Computed values

AsGa2N3Sb2 (space group Cm)
functional: DFT-LDA
volume: 18.4 Å³ per atom

BaSr2Nb3O9 (space group P4/mmm), +2.4% biaxial strain in the (110) plane
functional: r2SCAN meta-GGA
volume: 13.7 Å³ per atom

As2Ga2InP (space group P3m1)
functional: PET-OMAD-S (machine-learned potential)
volume: 23.6 Å³ per atom

Cd6S3SeTe2 (space group Pmm2)
functional: DFT (PBEsol)
volume: 28.3 Å³ per atom

CrN2V2W (space group P4mm)
functional: DFT (PBEsol)
volume: 10.2 Å³ per atom

hexagonal La2O3 (space group P-3m1), +1.5% uniaxial strain along [1-100]
functional: MACE-MPA-0 (machine-learned potential)
volume: 16.6 Å³ per atom
experiment: unstrained La2O3 (Ia-3): volume 18.62 Å³/atom (diffraction)

GeSb2Te4 (space group I-4m2)
functional: DFT (PBEsol)
volume: 30.7 Å³ per atom

Al2Ga2P3As (space group Pm), +1.6% uniaxial strain along [100]
functional: DFT (PBE)
volume: 22.1 Å³ per atom

stannite CdCu2Se4Sn (space group I-42m)
functional: DFT (PBE)
volume: 25.8 Å³ per atom
experiment: volume 24.26 Å³/atom (diffraction)

Al2Ti (space group Cmmm), uniaxial [010] strain of +2%
functional: DFT (PBE)
volume: 16.1 Å³ per atom
experiment: unstrained Al2Ti (Cmmm): volume 16.09 Å³/atom (diffraction)

Al3PAs2 (space group I-4m2)
functional: r2SCAN meta-GGA
volume: 22.0 Å³ per atom

CuK3O2 (space group Pn-3m), 4 GPa
functional: r2SCAN meta-GGA
volume: 17.4 Å³ per atom

AlB3Ga2N6 (space group P3m1)
functional: DFT (PBE)
volume: 8.6 Å³ per atom

Al2Ni (space group P-3m1), biaxially strained by +1.5% in the (0001) plane
functional: DFT (PBEsol)
volume: 13.8 Å³ per atom

Ge2MoSi6W3 (space group C2/m)
functional: r2SCAN meta-GGA
volume: 13.8 Å³ per atom

trigonal Te (space group P3221)
functional: DFT (PBE)
volume: 35.1 Å³ per atom
experiment: volume 33.77 Å³/atom (diffraction)

AgInOS (space group P3m1), 4 GPa
functional: DFT (PBE)
volume: 19.1 Å³ per atom

GeSi3Ti2 (space group C222)
functional: r2SCAN meta-GGA
volume: 14.4 Å³ per atom

CHfNTi (space group R3m), uniaxial [11-20] strain of +1%
functional: PET-MAD-S 1.6 (machine-learned potential)
volume: 11.0 Å³ per atom

HfCoB (space group P-62m)
functional: DFT (PBEsol)
volume: 11.5 Å³ per atom

CdCsF2I (space group Pmmm)
functional: DFT (PBE)
volume: 27.7 Å³ per atom

Cl6Cs2LaLi (space group P4/mmm), biaxially strained by -3% in the (001) plane
functional: PET-MAD-S 1.6 (machine-learned potential)
volume: 29.9 Å³ per atom

Al2Ga2GeO8 (space group C2/m)
functional: MACE-MPA-0+D3(BJ) (machine-learned potential)
volume: 10.4 Å³ per atom

CrMoN2 (space group P3m1), biaxially strained by -0.5% in the (0001) plane
functional: DFT (PBEsol)
volume: 8.8 Å³ per atom

SiSn (space group Fmmm)
functional: rSCAN
volume: 28.4 Å³ per atom

Cd2SeTe (space group R-3m)
functional: PET-MAD-S 1.6 (machine-learned potential)
volume: 25.5 Å³ per atom

C5GeSi4 (space group Cm)
functional: r2SCAN meta-GGA
volume: 11.0 Å³ per atom

Ca3Pt3CdPb (space group R-3m)
functional: r2SCAN meta-GGA
remark: doubtful: it relaxed to a cell whose proportions differ from the given one's by over 8%
volume: 24.3 Å³ per atom

CoAl (space group P213), -1% uniaxial strain along [001]
functional: DFT (PBE)
volume: 11.9 Å³ per atom

BaCaTi2O6 (space group Cm)
functional: r2SCAN meta-GGA
volume: 12.2 Å³ per atom

AlInO3 (space group R3), biaxially strained by +0.75% in the (0001) plane
functional: DFT-LDA
volume: 10.7 Å³ per atom

YTiO3 (space group R-3c)
functional: DFT (PBE)
volume: 11.7 Å³ per atom
experiment: YTiO3 (Pnma): volume 11.55 Å³/atom (293 K, diffraction)